## MnNi7 (I4/mmm)
MEAM (force field) results
lowest optical-branch frequency at the BZ center (negative for an imaginary mode): 152.0 cm^-1

## RhPt3 (No. 221), +1.2% biaxial strain in the (001) plane
HISS results
theoretical E_gap: 0.00 eV

## C6H18AlCl3N2 (No. 62), +2% uniaxial strain along [100], other dimensions held
HSE06+D3 results
theoretical Eg^dir: 7.377 eV
strain energy per atom: -0.183 meV atom⁻¹
uniaxial normal stress (compression negative): 0.194 GPa

## SrCa2Sc4O9 (R32)
DFT-r2SCAN results
theoretical Eg^dir: 4.531 eV

## MgAuAs (No. 194)
DFT-HSE06 results
remark: doubtful: it includes the strain energy of another functional's geometry
formation energy: -0.28 eV per atom

## foordite tin niobate, +1.5% biaxial strain in the (001) plane
DFT-r2SCAN results
theoretical E_gap: 1.98 eV
experiment: unstrained SnNb2O6 (C2/c): band gap = 2.3 eV

## FeCuGe (No. 63)
DFT-r2SCAN results
magnetic moment: 0.00 Bohr magnetons per atom

## UPd5Al2 (No. 139), +1.5% biaxial strain in the (110) plane
PBEsol+SOC results
magnetic moment: 0.22 Bohr magnetons per atom

## CaCuO2 (No. 65)
SevenNet-l3i5 (machine-learned potential) results
Voigt–Reuss–Hill shear modulus: 36.37 GPa
E_Hill: 98.16 GPa
Hill-averaged Poisson ratio: 0.349
polycrystalline longitudinal sound velocity: 5.808 km/s
aggregate shear-wave velocity VS: 2.794 km/s
θD^el: 407.5 K

## RbNaCu2H4 (No. 216)
PET-OMat-S (machine-learned potential) results
compression modulus: 37 GPa

## A15 V3Pd (No. 223), +1% uniaxial strain along [111]
DFT-r2SCAN results
unit-cell parameter a: 4.786 Å
volumetric mass density: 7.856 g/cm3
mean distance to the closest neighbouring atom: 2.462 Å
shortest V nearest-neighbour distance: 2.393 Å
longest V bond length in the first coordination shell: 2.955 Å
average Poisson strain: -0.348 %
experiment: unstrained V3Pd (Pm-3n): a = 4.816 Å (diffraction)

## CoMn2NbO6 (No. 1)
DFT-r2SCAN results
remark: doubtful: it includes the strain energy of another functional's geometry
formation energy: -2.16 eV per atom

## RuRh3Al4 (No. 123)
DFT-r2SCAN results
formation energy: -1.11 eV per atom

## Pb4CdSe2Te3 (No. 160)
DFT-HSE06 results
conduction-band effective mass: 0.54 m₀

## LiVTe2 (P63/mmc)
DFT-PBEsol results
elastic constant C13: 31.83 GPa
elastic constant C33: 80.73 GPa
elastic constant C44: 33.81 GPa
Hill-averaged Poisson ratio: 0.233
polycrystalline longitudinal sound velocity: 4.033 km/s
aggregate shear-wave velocity VS: 2.380 km/s

## MoPt (Pmma), +3% biaxial strain in the (001) plane
HSEsol results
DOS within ~0.2 eV of EF: 0.525 states/eV per atom
average Fermi velocity: 4.568 10⁵ m/s

## scandium dioxide (ScO2) (No. 12), +1.2% biaxial strain in the (001) plane
DFT-r2SCAN results
harmonic mean of the directional hole effective masses: 1.747 m₀
strain energy per atom: 2.868 meV atom⁻¹
direction-averaged in-plane stress σip (positive for tension): 3.552 GPa

## alpha-stannous selenide, +4.5% shear strain between [100] and [001]
r²SCANh results
theoretical Eg^dir: 1.544 eV
experiment: unstrained SnSe (orthorhombic (GeS-type, Pnma)): smallest direct gap = 1.07 eV (single crystal, 20 K, photoreflectance)

## Hf4Ru5Ga (P4/mmm)
DFT-r2SCAN results
theoretical E_gap: 0.00 eV

## orthorhombic silicon(IV) selenide, +3% biaxial strain in the (001) plane
DFT (LDA) results
lowest optical-branch frequency at the BZ center (negative for an imaginary mode): 38.04 cm^-1

## FeCu2 (No. 69), -0.75% biaxial strain in the (001) plane
DFT-r2SCAN results
remark: not the ground state
theoretical E_gap: 0.00 eV

## As5P3 (No. 1), P1 order with 42% unlike pairs
PET-OMAD-S+D3(BJ) (machine-learned potential) results
total energy minus that of the P1 configuration in which 75% of pairs are unlike: -11.69 meV atom⁻¹

## ThCr2Si2-type BaRu2As2 (I4/mmm)
DFT-PBEsol results
DOS within ~0.2 eV of EF: 0.345 states/eV per atom

## YNb2Ru3 (No. 123)
DFT-r2SCAN results
formation energy: -0.36 eV per atom

## SrMn2F6 (No. 162)
DFT-PBEsol results
elastic constant C44: 33.84 GPa
largest single-site spin moment (m_max): 4.552 μB
magneto-crystalline anisotropy energy per atom (positive values indicate an easy axis): 0.001 meV atom⁻¹
magnetocrystalline anisotropy energy density (positive for an easy axis): 0.006 MJ/m³
orbital contribution to the magnetic moment of the most magnetic element: 0.001 μB
Hill-averaged Poisson ratio: 0.352

## AlB3N2As2 (No. 187)
RPA@r²SCAN results
remark: doubtful: it includes the strain energy of another functional's geometry
formation energy: 1.63 eV per atom

## ZnHfO3 (No. 148)
DFT-PBEsol results
conduction-band effective mass: 0.39 m₀

## TaMn4Au (No. 216)
DFT-PBEsol results
magnetic moment: 0.26 Bohr magnetons per atom

## LaSc3Co4Ge2Si2 (No. 107), -1% biaxial strain in the (001) plane
DFT-HSE06 results
DOS within ~0.4 eV of EF: 0.272 states/eV per atom

## β-gallium monosulfide, +0.75% uniaxial strain along [11-20]
MS1 results
harmonic mean of the directional hole effective masses: 0.564 m₀

## LaMg5 (No. 216)
PET-OMAD-S (machine-learned potential) results
lowest optical-branch frequency at the BZ center (negative for an imaginary mode): 99.67 cm^-1

## ScGeBiTe4, 2D sheet, +3% biaxial strain in its plane
HSEsol results
theoretical Eg^dir: 1.093 eV